V2ZrS4Te2 (P-3m1) by LDA (remark: doubtful: it includes the strain energy of another functional's geometry) => energy of formation -1.04 eV/atom
AlAuO2 (R3m, #160) by HSE06 => computed band gap 0.00 eV
InSn2AgTe4 (P2/m, #10) by PET-OMAD-S (machine-learned potential) => volume 28.3 Å³/atom
Pt3Co4Ti (I4/mmm, #139), at 9 GPa by PBEsol+SOC => density of states within about 0.2 eV of the Fermi level 0.999 states/eV per atom, largest spin moment on one atom 1.278 μB, largest orbital moment on one atom, in size 0.072 μB
PtCo4V2GeSi4 (I4mm, #107) by PBEsol+DMFT => largest lasting moment of a d shell in the paramagnet 0.383 μB, largest instantaneous moment of a d shell 1.869 μB, mass enhancement of the quasiparticles 1.395
VAl3C2P2 (P-3m1, #164) by PET-MAD-S 1.6 (machine-learned potential) => shear modulus (Hill average) 68.59 GPa, Young's modulus (Hill average) 180.8 GPa, elastic constant C11 289.0 GPa, elastic constant C12 100.4 GPa, elastic constant C13 89.82 GPa, elastic constant C33 353.4 GPa
CaAl2S4 (I422) by HSE06 => computed band gap 4.54 eV; vs expt.: CaAl2S4 (Fddd): band gap 4.83 eV (single crystal, 13 K, optical absorption)
Cu3Ni2Co2 (Imm2, #44), -0.5% axial strain in the [001] direction by HSE06 => net moment 0.79 μB/atom
LaBaPSe (R3m, #160), cell parameters taken from SrLaPSe by HSE06 => computed smallest direct gap 1.425 eV, hole mass (harmonic mean over directions) 0.597 m_e
BiLi (P6_3/mmc, #194) by LDA => mean Fermi velocity 6.608 10⁵ m/s, energy relative to the P4/mmm structure 180.9 meV/atom
LiRu2P (Cmcm) by PBEsol+DMFT => computed band gap 0.00 eV
Pb6SSeTe4 (Cm, #8), -2% (100) biaxial strain by r²SCAN => volume 31.8 Å³/atom